MoNb2Se8W in Pmm2
functional: r²SCAN+rVV10
average volume per atom: 21.4 A^3/atom

WPdNi2Ge2 in P4mm, neutral B interstitial, 24-atom cell, from the pure elements
functional: PET-OMat-S (machine-learned potential)
E_f: 0.88 eV

HgMg2S4Zn in I-42m
functional: hybrid DFT (HSE06)
calculated band gap: 2.82 eV

β-tellurium trioxide, Ta incorporated on the Te sublattice, doped with 25% tantalum
functional: hybrid DFT (HSE06)
calculated maximum gap around the Fermi energy: 2.660 eV
calculated energy gap between occupied and unoccupied states: 0.000 eV
cell spin magnetic moment: 1 Bohr magnetons
maximum site-projected spin moment: 0.152 Bohr magnetons
measured: undoped TeO3 (R-3c): optical gap 3.1 eV (at an unstated temperature, by diffuse reflectance)

InTi2W in P4/mmm, neutral antisite Ti on the In sublattice, relative to the pure elements, supercell of 32 atoms
functional: r²SCAN+SOC
E_f: 1.22 eV

AlCuNi2 in Pmmm, (110) slab, d_slab = 4.1 Å
functional: hybrid DFT (HSE06)
calculated band gap: 0.00 eV

epsilon-titanium monoxide, Na incorporated on the Ti sublattice (6-fold site), site fraction 1/18
functional: OFR2
remark: doubtful: it includes the strain energy of another functional's geometry
substitutional energy: 1.81 eV

BCNb in P-6m2
functional: DFT-PBEsol
electronic density of states near the Fermi level (within about 0.4 eV): 0.360 states/eV per atom
Hill-averaged shear modulus G_H: 164.9 GPa
VRH-averaged elastic modulus E: 418.4 GPa
highest Γ-point phonon frequency of the simulation cell: 869.1 cm-1
Poisson's ratio (Voigt–Reuss–Hill average): 0.268
longitudinal wave speed c_L in a polycrystal: 8.583 km/s

Cl6MgV2 in C2/m, two-dimensional (2D) nanosheet, 1L
functional: r²SCAN+D3(BJ)
remark: not the ground state; doubtful
directional harmonic mean hole mass ⟨1/m_h*⟩⁻¹: 4.196 m_e

HfPtZn in Cmcm, (100) surface, 8.6 Å film
functional: vdW-DF-cx
remark: doubtful
electronic density of states near the Fermi level (within about 0.2 eV): 0.634 states/eV per atom

BeHSbSr in P3m1, (11-20) slab, d_slab = 12.6 Å
functional: DFT (LDA)
remark: doubtful: it includes the strain energy of another functional's geometry
E_surf: 0.95 J/m²

Ag2K in P63/mmc
functional: hybrid DFT (HSE06)
electronic density of states near the Fermi level (within about 0.4 eV): 0.275 states/eV per atom

La2Pd3TiGe4 in C222, Cd substituting for Pd (5-fold site), 1 in 9
functional: DFT (r2SCAN)
electronic density of states near the Fermi level (within about 0.4 eV): 0.426 states/eV per atom

AuPtW in P4/nmm, (100) slab, d_slab = 4.2 Å
functional: hybrid DFT (HSE06)
remark: doubtful: it includes the strain energy of another functional's geometry
E_surf: 2.22 J/m²

Al5MgSc4 in P4/mmm, (101) slab, d_slab = 6.2 Å
functional: hybrid DFT (HSE06)
electron work function: 3.76 eV

CGe2Mn2Zr2 in I4/mmm
functional: MACE-MPA-0 (machine-learned potential)
ΔH_f: -0.60 eV/atom

Ga2LaPd2Sc, (10-10) surface slab, thickness ≈ 12 Å
functional: hybrid DFT (HSE06)
electron work function: 4.37 eV

Ca2CoNPt in P4/mmm, neutral N vacancy, 30-atom supercell
functional: r²SCAN+rVV10
remark: doubtful: the run may have ended in a false, metastable or unconverged electronic or spin state
spin polarization near the Fermi level: -48.92 %
cell spin magnetic moment: 10.83 Bohr magnetons
maximum site-projected spin moment: 1.745 Bohr magnetons

Ni5Co5Cu in Cm
functional: EAM (force field)
Hill-averaged shear modulus G_H: 73.54 GPa
VRH-averaged elastic modulus E: 193.6 GPa
highest Γ-point phonon frequency of the simulation cell: 299.2 cm-1
ΔE_mix vs. C2/m Ni5Cu6 and C2/m Ni5Co6: 3.042 meV per atom
Poisson's ratio (Voigt–Reuss–Hill average): 0.316
longitudinal wave speed c_L in a polycrystal: 5.553 km/s

GeLa4Sb in P21/m, (001) slab, d_slab = 8.6 Å
functional: DFT (LDA)
remark: doubtful: it includes the strain energy of another functional's geometry
E_surf: 1.02 J/m²

F6GaIn in P-31c, neutral antisite Ga on the In sublattice, relative to the pure elements, supercell of 48 atoms
functional: hybrid DFT (HSE06)
remark: doubtful: it includes the strain energy of another functional's geometry
E_f: -0.34 eV

LaAu2Ge2 in P4/nmm, neutral La vacancy, 40-atom cell
functional: DFT-PBEsol
electronic density of states near the Fermi level (within about 0.4 eV): 0.395 states/eV per atom

Co8Mg3Nb in P3m1, neutral Mg vacancy (next to 12 Co, 1 Mg and 3 Nb), 36-atom supercell
functional: DFT (r2SCAN)
electronic density of states near the Fermi level (within about 0.4 eV): 0.821 states/eV per atom
spin polarization near the Fermi level: -46.64 %
maximum site-projected spin moment: 1.855 Bohr magnetons

HgZn2Te3 in Cm, neutral Te vacancy (site 4 of 6), 36-atom cell
functional: DFT (r2SCAN)
mean outward displacement of first-shell atoms from the defect site: -0.015 Å
greatest distance moved by any host atom: 1.505 Å

Hg2Zn3Se3Te2 in R3m
functional: DFT-PBEsol
Hill-averaged shear modulus G_H: 18.94 GPa
VRH-averaged elastic modulus E: 50.64 GPa
elastic tensor component C11: 78.71 GPa
elastic tensor component C12: 37.50 GPa
elastic tensor component C13: 35.22 GPa
elastic tensor component C33: 93.14 GPa

C4Mo5N4Ta3 in Cm, P incorporated on the C sublattice (site 3 of 3), site fraction 1/8
functional: DFT-PBEsol
substitutional energy: 0.95 eV

Au2AgZn in P4/mmm, neutral Au-on-Zn antisite, 32-atom cell
functional: r²SCAN+SOC
electronic density of states near the Fermi level (within about 0.4 eV): 0.262 states/eV per atom

MgNi2P2 in I4/mmm
functional: PBEsol+DMFT
largest screened d-shell local moment in the paramagnetic phase: 0.037 Bohr magnetons
largest equal-time local magnetic moment of any d shell: 0.954 Bohr magnetons
effective mass enhancement: 1.173

Cu2GaPt5 in Pbam, (100) slab, d_slab = 10.7 Å
functional: HISS
remark: doubtful: it includes the strain energy of another functional's geometry
E_surf: 2.00 J/m²

KLiO2Zn in C2/m
functional: hybrid DFT (HSE06)
ΔH_f: -1.58 eV/atom

Hf2Ta3NbW2Si4 in Pm
functional: DFT-PBEsol
bulk modulus B_0: 215 GPa

F6TiY in Fm-3m, (001) slab, d_slab = 4.1 Å
functional: DFT-PBEsol
E_surf: 0.65 J/m²